Computed values

In the lab, Ba3S7Zr2 (P42/mnm) shows a band gap of 1.28 eV (single crystal, 295 K, photoluminescence peak). Calculations on Ruddlesden-Popper Ba3S7Zr2 (P42/mnm) with LAK yield a calculated band gap of 1.4 eV. When Bi2Cl3Cs3I6 (P-3m1) is measured, the band gap is 2.07 eV. With HSE06+D3, we obtain for Bi2Cl3Cs3I6 (P-3m1) a calculated band gap of 2.6 eV. Measurements on CdCs2Se8Sn3 (P212121) find a band gap of 2.16 eV (orthorhombic). With G0W0@HSE06, we obtain for CdCs2Se8Sn3 (P212121) (cell and ions relaxed in r2SCAN+rVV10) a calculated band gap of 2.6 eV. Calculations on tantalum pentachloride (C2/m) with HSE06 hybrid DFT yield a calculated band gap of 4.2 eV. As measured, NaBiO3 (R-3) has a band gap of 2.6 eV. Calculations on ilmenite NaBiO3 (R-3) with HSE06 hybrid DFT yield a calculated band gap of 2.8 eV. In experiments on GaS (P63/mmc), the band gap is 2.5 eV. With an optimally tuned hybrid with spin-orbit coupling, we obtain for beta-gallium(II) sulfide (P63/mmc) (cell and ions relaxed in r2SCAN+rVV10) a calculated band gap of 2.8 eV. With G0W0@r²SCAN+U, we obtain for calcite-type vanadium borate (after r2SCAN+U structural relaxation) a calculated band gap of 2.4 eV. As measured, Cu2MgS4Si (Pmn21) has a band gap of 3.2 eV (powder, UV/Vis/NIR diffuse reflectance). Calculations on wurtzite-stannite Cu2MgS4Si with B3LYP yield a calculated band gap of 3.2 eV.